First-principles data

With PBE0, we obtain for In6As5Sb (Pm) (strained +3% in shear between [010] and [100]) (remark: doubtful: the step to a band edge, which was taken from another method's bands, may not hold here) a calculated E_gap of 0.5 eV. Calculations on ordered Cu3Sn0.5Ge0.5 (Pmm2) (uniaxial strain ε = +2% along [001]) with DFT (PBE) yield a cell parameter a of 4.263 Å, a unit-cell parameter b of 5.482 Å, a c-axis lattice parameter of 4.763 Å, a mass per unit volume of 8.544 g/cm³, an average nearest-neighbor distance of 2.626 Å and a minimum distance from Cu to its nearest neighbors of 2.599 Å. With DFT-LDA, we obtain for ordered W0.5Mo0.5S0.5Te1.5 (P3m1) a calculated E_gap of 0.2 eV. Calculations on Ti2AlCuO6 (R3) ((0001) in-plane biaxial strain of -1.2%) with DFT (PBEsol) yield a strain energy of 3.869 meV/atom and a mean in-plane stress σ_∥ (positive = tensile) of -5.348 GPa. With LAK, we obtain for Zr3C2 (P63/mmc) a N(E) within ~0.2 eV of E_F of 0.233 states/eV per atom. With optB88-vdW, we obtain for ordered W0.25Mo0.75S2 (Pmm2) ((010) in-plane biaxial strain of +2.4%) a hole effective mass (harmonic mean over directions) of 0.603 m₀. With DFT (PBEsol), we obtain for SnZnNiFe (P4mm) a N(E) within ~0.2 eV of E_F of 0.772 states/eV per atom, an average v_F of 2.866 10⁵ m/s, a spin polarization near E_F of -53.00 % and a largest on-site spin moment of 2.461 μ_B. With PBE+D3(BJ), we obtain for ReMo2TiS8 (P3m1) a largest on-site spin moment of 0.276 μ_B. Calculations on In2AlGaP3As (Pmm2) with DFT (PBE) yield a min. optical phonon freq. at Γ (imag. as negative) of 64.23 cm⁻¹. With DFT (PBEsol), we obtain for V2O2Se (I41md) (at 3 GPa) a volumetric change of -7.190 %. Calculations on ordered Cs0.5Rb2.5AuGe4 (Pmm2) with DFT (PBEsol) yield a longest Cs bond length in the first coordination shell of 3.996 Å. Calculations on rutile-type ZrO2 with DFT (PBE) yield a cell volume per atom of 13 A^3/atom. In experiments on ZrO2 (P21/c), the volume is 11.70 Å³/atom (diffraction). With r2SCAN meta-GGA, we obtain for Al2GaP3 (Cmc21) (Cmc21 ordering, 33% unlike pairs) (remark: doubtful: it includes the strain energy of another functional's geometry) a formation enthalpy of -0.7 eV per atom. With DFT (PBE), we obtain for AlAu3 (Pm-3m) an elastic stiffness constant C44 of 35.39 GPa, an isotropic Poisson ratio (VRH) of 0.419, a polycrystalline longitudinal sound velocity of 3.379 km s⁻¹, an aggregate shear-wave velocity V_S of 1.261 km s⁻¹ and a Debye temperature derived from elastic moduli of 164.7 K. With PET-OMat-S (machine-learned potential), we obtain for Ba6In5N (R-3c) (-2.4% biaxial strain in the (11-20) plane) a cell volume per atom of 36 A^3/atom. Experiment gives unstrained Ba6In5N (R-3c) a volume of 35.98 Å³/atom (293 K, diffraction). Calculations on ordered WS0.25Se1.75 (P3m1) with DFT-LDA yield a calculated E_gap of 0.7 eV. Calculations on ordered Hf0.2Ti0.8N (I4/m) (uniaxial strain ε = -2.4% along [100]) with PET-OMat-S (machine-learned potential) yield a strain energy of 8.040 meV/atom and a uniaxial tensile stress (negative in compression) of -10.92 GPa. With PET-MAD-S 1.6 (machine-learned potential), we obtain for AuB3P3 (Pm) a formation enthalpy of 0.1 eV per atom. With DFT (PBE), we obtain for NbNaO3 (R3m) a calculated E_gap of 2.5 eV. In the lab, NbNaO3 (Pbcm) shows a band gap of 3.4 eV (approximate typical value). Calculations on B2NP (R3m) (+1.5% biaxial strain in the (0001) plane) with GW (G0W0@PBE) yield a calculated direct gap E_g,dir of 2.309 eV. Calculations on HgZnSeTe (R3m) (-3% uniaxial strain along [0001]) with MACE-MPA-0 (machine-learned potential) (remark: without LO-TO splitting) yield an ω_max(Γ) of 194 cm⁻¹. With PET-OMat-S (machine-learned potential), we obtain for RuCo2Si (Fm-3m) (remark: doubtful: the cell is unstable against strain in DFT) an elastic stiffness constant C11 of 122.3 GPa, an elastic stiffness constant C12 of 233.4 GPa and an elastic stiffness constant C44 of 55.88 GPa. With DFT (PBEsol), we obtain for Mg4NSbCl2 (I-4m2) a formation enthalpy of -0.9 eV per atom. With DFT-LDA, we obtain for W3NbS8 (P-6m2) ((0001) in-plane biaxial strain of -3%) a cell volume per atom of 16 A^3/atom. Calculations on ordered LiTa0.5Nb0.5O3 (R3) with PBEsol0 yield a calculated direct gap E_g,dir of 5.764 eV. With r2SCAN meta-GGA, we obtain for HfV2TiSi4 (R3m) a formation enthalpy of -0.3 eV per atom. With RPBE, we obtain for Ge9Si5 (R3m) (remark: doubtful: it includes the strain energy of another functional's geometry) a formation enthalpy of 0.0 eV per atom. Calculations on VTa2CN2 (Pm) with DFT (PBEsol) yield a N(E) within ~0.2 eV of E_F of 0.284 states/eV per atom. With DFT (PBE), we obtain for ordered Sc0.25Ga0.5Al0.25N (P3m1) a cell parameter a of 3.266 Å, a c-axis lattice parameter of 10.56 Å, a mass per unit volume of 4.553 g/cm³, an average nearest-neighbor distance of 1.964 Å, a minimum distance from Al to its nearest neighbors of 1.890 Å and a longest Al bond length in the first coordination shell of 1.960 Å. With PET-OMat-S (machine-learned potential), we obtain for GaIn7NSb7 (Cm) (remark: without LO-TO splitting) an ω_max(Γ) of 505 cm⁻¹. With DFT-LDA, we obtain for VTi4CN4 (Immm) ((001) in-plane biaxial strain of -1.5%) a calculated E_gap of 0.0 eV. With DFT (PBE), we obtain for LaNiIn2 (Cmcm) a formation enthalpy of -0.4 eV per atom.